Calculated properties

formula & space group & system & functional & remark & result & measured \\
\hline
BaThP$_{2}$O$_{8}$ & C2/c, no. 15 & - & HSE06 & - & calculated largest eigenvalue gap in the neighborhood of the Fermi level 7.492 eV; calculated highest occupied to lowest unoccupied eigenvalue gap 7.492 eV & - \\
Lu2Si2O7 & P41212 & neutral O vacancy (site 2 of 4), 44-atom cell & HSEsol & - & calculated largest eigenvalue gap in the neighborhood of the Fermi level 3.960 eV; calculated highest occupied to lowest unoccupied eigenvalue gap 3.960 eV & undoped Lu2Si2O7 (C2/m): optical gap = 7.15 eV (10 K, exciton peak in synchrotron VUV luminescence excitation) \\
silver(I) dicyanamide & Pnma, no. 62 & Mo dopant on an Ag site, 1-in-8 replacement & PBE0 & - & calculated largest eigenvalue gap in the neighborhood of the Fermi level 2.541 eV; calculated highest occupied to lowest unoccupied eigenvalue gap 2.541 eV; net magnetic moment of the simulation cell (spin only) 5 μB & - \\
CdAl$_{4}$P$_{4}$Se & R3m, no. 160 & neutral P vacancy (site 3 of 4), supercell of 40 atoms & DD-r²SCANH & doubtful & calculated largest eigenvalue gap in the neighborhood of the Fermi level 0.892 eV; net magnetic moment of the simulation cell (spin only) 0.500 μB; max. atomic spin moment m$_{s}$ 0.047 μB & - \\
Pb$_{2}$TiSnO$_{6}$ & R3, no. 146 & Bi dopant on a Pb site (site 2 of 2), 1-in-8 replacement & HSE06 & - & calculated largest eigenvalue gap in the neighborhood of the Fermi level 2.974 eV; calculated highest occupied to lowest unoccupied eigenvalue gap 0.065 eV; net magnetic moment of the simulation cell (spin only) 1 μB; max. atomic spin moment m$_{s}$ 0.226 μB & - \\
In$_{3}$Ga$_{5}$P$_{8}$ & Cm, no. 8 & - & r2SCAN & - & calculated largest eigenvalue gap in the neighborhood of the Fermi level 1.250 eV; calculated highest occupied to lowest unoccupied eigenvalue gap 1.250 eV & - \\
zirconium trisulphide & P2$_{1}$/m, no. 11 & - & HSE06+D3(BJ) & - & calculated largest eigenvalue gap in the neighborhood of the Fermi level 1.885 eV; calculated highest occupied to lowest unoccupied eigenvalue gap 1.885 eV & optical gap = 2.08 eV (ZrSe3 type, single crystal, indirect exciton gap, E perpendicular to b, optical absorption) \\
MgMnO$_{2}$ & C2/m, no. 12 & neutral interstitial Li, supercell of 32 atoms & r²SCAN+rVV10 & doubtful: the moment doesn't fit the electron count, so bands are partly filled on this k-mesh & calculated largest eigenvalue gap in the neighborhood of the Fermi level 1.517 eV; calculated highest occupied to lowest unoccupied eigenvalue gap 0.000 eV & - \\
Mg2Zn4S3Se3 & Cm & neutral S vacancy (site 1 of 3), 24-atom cell & HSE06 & - & calculated largest eigenvalue gap in the neighborhood of the Fermi level 2.120 eV; calculated highest occupied to lowest unoccupied eigenvalue gap 2.120 eV & - \\
Tl$_{2}$Pt$_{2}$O$_{7}$ & Fd-3m, no. 227 & In dopant on a Tl site, 1-in-8 replacement & HSE06 & - & calculated largest eigenvalue gap in the neighborhood of the Fermi level 2.068 eV; calculated highest occupied to lowest unoccupied eigenvalue gap 2.068 eV & - \\
wadsleyite (Mg2SiO4) & Imma & Cr substituting for Si, 1 in 4 & r2SCAN & - & calculated largest eigenvalue gap in the neighborhood of the Fermi level 1.858 eV; calculated highest occupied to lowest unoccupied eigenvalue gap 1.858 eV & undoped Mg2SiO4 (forsterite, Pnma): band gap = 8.7 eV (300 K, normal-incidence specular reflectance) \\
InAl$_{5}$P$_{4}$As$_{2}$ & Pm, no. 6 & neutral P vacancy (site 3 of 4), supercell of 24 atoms & HSE06 & - & calculated largest eigenvalue gap in the neighborhood of the Fermi level 0.812 eV; calculated highest occupied to lowest unoccupied eigenvalue gap 0.000 eV & - \\
KVS$_{2}$O$_{8}$ & C2/m, no. 12 & - & r²SCAN+D3(BJ) & - & calculated largest eigenvalue gap in the neighborhood of the Fermi level 1.410 eV; calculated highest occupied to lowest unoccupied eigenvalue gap 0.572 eV & - \\
Ag$_{2}$SiTe$_{3}$ & P2$_{1}$/c, no. 14 & neutral Si interstitial, supercell of 24 atoms & HSE06 & - & calculated largest eigenvalue gap in the neighborhood of the Fermi level 0.492 eV; calculated highest occupied to lowest unoccupied eigenvalue gap 0.492 eV & - \\
SrRuIrO$_{6}$ & P312, no. 149 & - & r2SCAN & doubtful & calculated largest eigenvalue gap in the neighborhood of the Fermi level 0.313 eV; calculated highest occupied to lowest unoccupied eigenvalue gap 0.313 eV & - \\
Ag$_{2}$HfCl$_{6}$ & - & Zn dopant on an Ag site in a sheet, 1-in-8 replacement & HISS & - & calculated largest eigenvalue gap in the neighborhood of the Fermi level 3.893 eV; net magnetic moment of the simulation cell (spin only) 1 μB; max. atomic spin moment m$_{s}$ 0.157 μB & - \\
stannite Cu$_{2}$CdSiTe$_{4}$ & - & Sb dopant on a Te site, 1-in-16 replacement & HSE06 & - & calculated largest eigenvalue gap in the neighborhood of the Fermi level 0.933 eV; calculated highest occupied to lowest unoccupied eigenvalue gap 0.000 eV & - \\
NaSrGaF$_{6}$ & P312, no. 149 & - & PBEsol & - & calculated largest eigenvalue gap in the neighborhood of the Fermi level 6.203 eV; calculated highest occupied to lowest unoccupied eigenvalue gap 6.203 eV & - \\
InGa3Al4N8 & P3m1 & Ge substituting for Al (site 4 of 4), 1 in 12 & MS0 & - & calculated largest eigenvalue gap in the neighborhood of the Fermi level 1.391 eV; calculated highest occupied to lowest unoccupied eigenvalue gap 0.000 eV & - \\
Cd$_{2}$Zn$_{5}$S$_{5}$Se$_{2}$ & R3m, no. 160 & - & vdW-DF3-opt2 & - & calculated largest eigenvalue gap in the neighborhood of the Fermi level 1.110 eV; calculated highest occupied to lowest unoccupied eigenvalue gap 1.110 eV & - \\
Cu$_{2}$SiS$_{3}$ & Cmc2$_{1}$, no. 36 & Te dopant on a S site (next to 3 Cu and 1 Si), 1-in-18 replacement & PBEsol & - & calculated largest eigenvalue gap in the neighborhood of the Fermi level 1.048 eV; calculated highest occupied to lowest unoccupied eigenvalue gap 1.048 eV & undoped Cu2SiS3 (phase not stated): band gap = 2.56 eV \\
Y2O2BrI & P4mm & Te substituting for Br, 1 in 4 & rVV10 & - & calculated largest eigenvalue gap in the neighborhood of the Fermi level 2.735 eV; calculated highest occupied to lowest unoccupied eigenvalue gap 0.000 eV & - \\
Sr2NiPoO6 & C2/m & neutral O vacancy (5-fold site), 30-atom cell & HSE06 & - & calculated largest eigenvalue gap in the neighborhood of the Fermi level 0.832 eV; calculated highest occupied to lowest unoccupied eigenvalue gap 0.832 eV & - \\
CuTiO3 & P-1 & F substituting for O (site 3 of 3), 1 in 18 & HSE06 & doubtful & calculated largest eigenvalue gap in the neighborhood of the Fermi level 0.688 eV & - \\